Simulation summary

PBE+U predicts that O2Ti (space group P4_2/nmc, No. 137) (remark: doubtful) has a hole effective mass (harmonic mean over directions) of 1.381 m_e. Measurements on O2Ti (anatase, I41/amd) find a hole mass of 0.8 m_e.
GGA-PBEsol gives Cd2MgSe3 (space group P2_1, No. 4) (uniaxial strain ∥ [010]: +0.5%) (remark: doubtful: it relaxed to a cell whose proportions differ from the given one's by over 8%) a hole effective mass (harmonic mean over directions) of 0.315 m_e, an energy difference ΔE with respect to the unstrained lattice of 0.091 meV/atom and a uniaxial stress (tension positive) of 0.211 GPa.
GGA-PBEsol predicts that SnSi2C3 (space group I-4m2) has a hole effective mass (harmonic mean over directions) of 0.436 m_e.
r²SCAN gives MgCdSn2O6 (space group Cm) (remark: doubtful) a hole effective mass (harmonic mean over directions) of 4.413 m_e.
r²SCAN gives BeHg3Zn2Te6 (space group Cm) a hole effective mass (harmonic mean over directions) of 0.133 m_e.
GFN1-xTB (tight binding) gives open-framework Si (Si24) (space group Cmcm, No. 63) (at 4 GPa) a hole effective mass (harmonic mean over directions) of 0.442 m_e. In experiments on Si (Fd-3m) at ambient pressure, the hole mass is 0.5 m_e (single effective mass).
DFT-LDA predicts that cubic La2O3 (space group Ia-3, No. 206) has a hole effective mass (harmonic mean over directions) of 1.745 m_e.
vdW-DF-C09 gives O6SnSr2Zr (space group P4/m, No. 83) a hole effective mass (harmonic mean over directions) of 1.138 m_e.
GGA-PBE predicts that Cu4In3O8Sc (space group C2/m, No. 12) (remark: doubtful) has a hole effective mass (harmonic mean over directions) of 3.736 m_e.
optB88-vdW predicts that GaIn2N4Y (space group Pm, No. 6) has a hole effective mass (harmonic mean over directions) of 2.101 m_e.
DFT-LDA predicts that AgCl6Rb2Sb (space group Fm-3m, No. 225) has a hole effective mass (harmonic mean over directions) of 0.314 m_e.
mBJ gives Al5InN6 (space group Cm, No. 8) (remark: doubtful) a hole effective mass (harmonic mean over directions) of 1.429 m_e.
r²SCAN gives HfSiC2 (space group P3m1) (remark: doubtful) a hole effective mass (harmonic mean over directions) of 2.973 m_e.
DFT-LDA gives demicheleite-(Br) (BiBrS) (space group Pnma, No. 62) (uniaxial strain ∥ [010]: +3.6%) (remark: doubtful) a hole effective mass (harmonic mean over directions) of 1.434 m_e.
revTPSS predicts that Ba3O9Ti2Zr (space group Cmmm, No. 65) (remark: doubtful) has a hole effective mass (harmonic mean over directions) of 1.305 m_e.
r²SCAN gives O4SiTi (space group F-43m, No. 216) (at 6 GPa) (remark: doubtful) a hole effective mass (harmonic mean over directions) of 1.630 m_e.
SCAN predicts that ordered LuTa0.5Nb0.5O4 (space group P2, No. 3) (uniaxial strain ∥ [100]: -2.25%) has a hole effective mass (harmonic mean over directions) of 1.694 m_e.
DFT-LDA predicts that HfZrNi2Sn2 (space group R3m) (-1% uniaxial strain along [0001]) has a hole effective mass (harmonic mean over directions) of 0.581 m_e, an energy difference ΔE with respect to the unstrained lattice of 1.208 meV/atom and a uniaxial stress (tension positive) of -2.060 GPa.
PW91 predicts that CaHf2O6Pb (space group P4/mmm, No. 123) (remark: doubtful) has a hole effective mass (harmonic mean over directions) of 1.867 m_e.
GGA-PBEsol gives CsCuLi2O2 (space group I4/mmm, No. 139) (remark: doubtful) a hole effective mass (harmonic mean over directions) of 2.646 m_e.
DFT-LDA predicts that CdCl2-type Cl2Ni (space group R-3m, No. 166) has a hole effective mass (harmonic mean over directions) of 1.220 m_e and a largest local magnetic moment (spin contribution) of 1.415 μB. Experimentally, it has an ordered moment of 2.11 μB (for Ni).
r²SCAN predicts that ordered In0.75Al0.25P0.75As0.25 (space group P3m1, No. 156) (uniaxial strain ∥ [0001]: +1.5%) has a hole effective mass (harmonic mean over directions) of 0.208 m_e, an energy difference ΔE with respect to the unstrained lattice of 2.221 meV/atom and a uniaxial stress (tension positive) of 1.923 GPa.
GFN1-xTB (tight binding) gives S2Zr (space group P2_1/c, No. 14) ((010)-plane biaxial strain: +1.6%) a hole effective mass (harmonic mean over directions) of 0.946 m_e, an energy difference ΔE with respect to the unstrained lattice of 2.755 meV/atom and a mean in-plane normal stress in the tension-positive convention of 1.329 GPa.
GGA-PBEsol predicts that CaO8Pt3Zn (space group R3m, No. 160) has a hole effective mass (harmonic mean over directions) of 3.556 m_e.
PBEsol+D3(BJ) predicts that Cs6S6SnZn (space group Cm, No. 8) (remark: doubtful) has a hole effective mass (harmonic mean over directions) of 5.545 m_e.
GGA-PBEsol gives TaNbO5 (space group Pmc21) (-2.25% biaxial strain in the (001) plane) (remark: doubtful) a hole effective mass (harmonic mean over directions) of 4.387 m_e.
optB88-vdW gives a two-dimensional (2D) nanosheet of Sc2SeTe2 (in-plane uniaxial ε = +3%, ⊥ shortest lattice translation, other dimensions kept constant) a hole effective mass (harmonic mean over directions) of 0.197 m_e, an energy difference ΔE with respect to the unstrained lattice of 6.280 meV/atom and a 2D uniaxial stress σ (positive in tension) of 2.300 N/m.
GGA-PBE predicts that Li2ScInI6 (space group Fm-3m) has a hole effective mass (harmonic mean over directions) of 0.515 m_e.
GLLB-SC predicts that ordered MgS0.5Te0.5 (space group P4/mmm, No. 123) (remark: doubtful) has a hole effective mass (harmonic mean over directions) of 0.425 m_e.
GGA-PBEsol predicts that HfO2 (space group P42/nmc) (-2.4% biaxial strain in the (100) plane) (remark: doubtful) has a hole effective mass (harmonic mean over directions) of 1.374 m_e.
GGA-PBEsol predicts that HfN8Si5 (space group R-3m, No. 166) has a hole effective mass (harmonic mean over directions) of 0.601 m_e, a GH of 189.9 GPa, an aggregate Young's modulus Y (VRH) of 460.3 GPa, a c11 of 556.0 GPa and a c12 of 143.4 GPa.
PBEsol+D3(BJ) predicts that H2O5SZn (space group P-1, No. 2) ((100)-plane biaxial strain: -2.4%) (remark: doubtful: the differences between the cells may be largely numerical noise or rounding) has a hole effective mass (harmonic mean over directions) of 2.304 m_e.